DFT results

Q: What does PBEsol give for Sr5CaGeO8 (space group Immm)?
A: The volume per atom is 16 Å^3/atom.

Task: estimate the PBEsol result for CsLiSe (space group P4/nmm).
Answer: volume per atom 28 Å^3/atom

Task: estimate the HSE06 result for LiNb3O8 (space group C2/c).
Answer: volume per atom 11 Å^3/atom
As measured, LiNb3O8 (P21/c) has a volume of 11.40 Å³/atom (diffraction).

Q: What does MS-PBEl give for BeCdZn2Se4 (space group R3m)?
A: The volume per atom is 23 Å^3/atom.

Q: What does CAM-B3LYP give for ordered CsNa1.5Li0.5As (space group Pm)?
A: The volume per atom is 32 Å^3/atom.

Task: estimate the AFQMC result for B2 CsH.
Answer: volume per atom 27 Å^3/atom
Experimentally, CsH (Fm-3m) has a volume of 32.40 Å³/atom (diffraction).

Task: estimate the r2SCAN result for HfAl7 (space group Fm-3m).
Answer: volume per atom 17 Å^3/atom

Task: estimate the HSE06 result for Ba2ZrPdO6 (space group Fm-3m).
Answer: volume per atom 14 Å^3/atom

Q: What does MACE-MPA-0 (machine-learned potential) give for YScSi (space group I4/mmm)?
A: The volume per atom is 23 Å^3/atom.

Q: What does r2SCAN+D3(BJ) give for InAl2SeS2 (space group C2/m)?
A: The volume per atom is 25 Å^3/atom.

Q: What does MACE-MPA-0 (machine-learned potential) give for CsMg4P3 (space group P4/mmm)?
A: The volume per atom is 25 Å^3/atom.

Task: estimate the PBEsol result for Mg3ZnAl3Ge2 (space group P-62m).
Answer: volume per atom 18 Å^3/atom

Q: What does r2SCAN give for KAgAlF6 (space group C2)?
A: The volume per atom is 16 Å^3/atom.

Q: What does PET-OMAD-S (machine-learned potential) give for NiAlGe (space group F-43m) (at 12 gigapascals)?
A: The volume per atom is 13 Å^3/atom.

Task: estimate the r2SCAN result for LiLaS2 (space group I41/amd).
Answer: volume per atom 24 Å^3/atom

Task: estimate the SevenNet-0 (machine-learned potential) result for Au2Mn (space group C2/m).
Answer: volume per atom 17 Å^3/atom

Q: What does PBEsol give for Li2AcAlTe2SeS (space group Cm)?
A: The volume per atom is 25 Å^3/atom.

Task: estimate the PET-OMat-S (machine-learned potential) result for MgAu2Sn (space group Fm-3m).
Answer: volume per atom 20 Å^3/atom

Task: estimate the PET-MAD-S 1.6 (machine-learned potential) result for AgAlO2 (space group I-42d).
Answer: volume per atom 13 Å^3/atom
In the lab, AgAlO2 (P63/mmc) shows a volume of 11.09 Å³/atom (diffraction).

Q: What does r2SCAN+SOC give for Ir2Ag (space group I4/mmm)?
A: The volume per atom is 15 Å^3/atom.

Task: estimate the r2SCANh result for Fr2Ga2Bi2O (space group C2/m).
Answer: volume per atom 33 Å^3/atom

Task: estimate the PET-OMAD-S (machine-learned potential) result for ordered SnSe1.5S0.5 (space group Fmm2).
Answer: volume per atom 24 Å^3/atom

Q: What does HSE06 give for L12 MnNi3 (space group Pm-3m) (-0.8% (001) biaxial strain)?
A: The volume per atom is 12 Å^3/atom.
Experiment gives unstrained MnNi3 (Pm-3m) a volume of 11.60 Å³/atom (diffraction).

Q: What does HSE06 give for Ti2V3Fe (space group R-3m)?
A: The volume per atom is 14 Å^3/atom.